- PdInSn (P6<sub>3</sub>mc, #186): AM05 computed band gap E<sub>g</sub> 0.00 eV
- calcium magnesium oxide (Pmmn, #59), biaxially strained by +2.4% in the (001) plane, cell otherwise fixed: r2SCAN computed band gap E<sub>g</sub> 4.72 eV
- 4H-SnS2 (P63mc), +5.4% shear strain between [0001] and [1-100]: HSE06+D3 computed band gap E<sub>g</sub> 2.32 eV [measured: unstrained SnS2 (4-layer polytype, P63mc): band gap = 2.22 eV (optical absorption)]
- La<sub>2</sub>CdSi<sub>2</sub> (Immm, #71): vdW-DF-cx computed band gap E<sub>g</sub> 0.00 eV
- LiC<sub>2</sub>S<sub>2</sub> (C2/m, #12): DD-PBE0 computed band gap E<sub>g</sub> 2.34 eV
- Fe2CoPtNi2 (P4mm), -0.8% biaxial strain in the (110) plane: HSE06 (remark: doubtful: it relaxed to a cell whose proportions differ from the given one's by over 8%) computed band gap E<sub>g</sub> 0.00 eV
- Ti<sub>3</sub>CuRh<sub>2</sub> (P4/mmm, #123): PBEsol computed band gap E<sub>g</sub> 0.00 eV
- Ga<sub>2</sub>AlTe<sub>3</sub> (C2/m, #12), ε_[010] = -2.4%, uniaxial: MVS computed band gap E<sub>g</sub> 2.08 eV
- Al<sub>5</sub>P<sub>3</sub>Bi<sub>2</sub> (R3m, #160): PBEsol computed band gap E<sub>g</sub> 0.00 eV
- Cu<sub>2</sub>CdPbS<sub>4</sub> (I-42m, #121), cell parameters taken from Cu<sub>2</sub>CdGeS<sub>4</sub>: HISS+SOC computed band gap E<sub>g</sub> 0.62 eV
- BaSrCu<sub>2</sub>Si<sub>2</sub> (P-3m1, #164), cell parameters taken from BaCaCu<sub>2</sub>Si<sub>2</sub>: HSE06 computed band gap E<sub>g</sub> 0.00 eV
- chalcopyrite zinc silicon arsenide (I-42d, #122): MGGAC computed band gap E<sub>g</sub> 1.85 eV [measured: band gap = 1.7 eV]
- HfMoSi<sub>2</sub>C<sub>4</sub> (P3m1, #156), ε<sub>biax</sub> = +1% in the (0001) plane: HSE06 computed band gap E<sub>g</sub> 0.00 eV
- CsCl-type calcium oxide: PBEsol computed band gap E<sub>g</sub> 2.68 eV [measured: CaO (Fm-3m): band gap = 7.0 eV]
- Ba<sub>2</sub>Cu<sub>2</sub>CoO<sub>2</sub>S<sub>2</sub> (I4/mmm, #139): PBEsol+SOC computed band gap E<sub>g</sub> 0.00 eV
- TiAu<sub>3</sub> (Pm-3m, #221): HSE06 computed band gap E<sub>g</sub> 0.00 eV
- ScAl<sub>4</sub>N<sub>5</sub> (I-4m2, #119), ε_[100] = -1.5%, uniaxial: r2SCANh computed band gap E<sub>g</sub> 3.73 eV [measured: Al0.8Sc0.2N (alloy, P63mc): band gap = 5.0 eV (film, absorption edge from spectroscopic ellipsometry)]
- In<sub>2</sub>Ga<sub>3</sub>P<sub>3</sub>Se<sub>3</sub> (Pmm2, #25), cell parameters taken from In<sub>2</sub>Ga<sub>3</sub>P<sub>3</sub>S<sub>3</sub>: SCAN+rVV10 computed band gap E<sub>g</sub> 0.95 eV
- Rb2LiInBr2Cl4 (P-1): HSE06 computed band gap E<sub>g</sub> 4.43 eV
- Mg<sub>2</sub>AgHg<sub>3</sub> (R-3m, #166): HSE06 computed band gap E<sub>g</sub> 0.00 eV
- ScPd6Sb (P4/mmm): TASK computed band gap E<sub>g</sub> 0.00 eV
- AgBiSBr<sub>2</sub> (Cmcm, #63): PBEsol computed band gap E<sub>g</sub> 0.46 eV
- Hg<sub>6</sub>S<sub>3</sub>SeTe<sub>2</sub> (C2/m, #12), cell parameters taken from Pb<sub>6</sub>S<sub>3</sub>SeTe<sub>2</sub>: HSE06 (remark: doubtful: a control may not isolate what it is meant to, or may not be quite as described) computed band gap E<sub>g</sub> 0.00 eV
- FeAu<sub>3</sub> (Pmmn, #59): HSE06 computed band gap E<sub>g</sub> 0.00 eV
- SrPb<sub>5</sub>Te<sub>6</sub> (C2/m, #12): HSE06 computed band gap E<sub>g</sub> 1.55 eV
- Ca<sub>4</sub>MgZnP<sub>2</sub>As<sub>2</sub> (Cm, #8): PBEsol computed band gap E<sub>g</sub> 1.00 eV
- PtPdCuSn (I-4m2, #119): HSEsol computed band gap E<sub>g</sub> 0.00 eV
- MgZnO2 (Cmmm), +1% biaxial strain in the (001) plane, other dimensions held: revPBE0 computed band gap E<sub>g</sub> 4.49 eV [measured: MgZnO2 (alloy, P63mc): band gap = 4.5 eV (film)]
- zinc oxide (R3m, #160): HSE06 computed band gap E<sub>g</sub> 2.46 eV [measured: ZnO (wurtzite, P63mc): band gap = 3.2 eV]
- W<sub>3</sub>Ir (Pm-3n, #223): r2SCAN computed band gap E<sub>g</sub> 0.00 eV [measured: W3Ir (phase not stated): band gap = 0 eV (a metal, no gap)]
- MgZn4O5 (R-3m): HSE06 computed band gap E<sub>g</sub> 3.24 eV [measured: Zn0.8Mg0.2O (alloy, wurtzite, P63mc): optical gap = 3.75 eV (film, 300 K, nominal composition, Mg fraction 0.1725 by EDX, Tauc plot of absorption)]
- Cd<sub>2</sub>SSe (I4<sub>1</sub>/amd, #141), ε<sub>biax</sub> = -0.75% in the (001) plane: HSE06 computed band gap E<sub>g</sub> 0.62 eV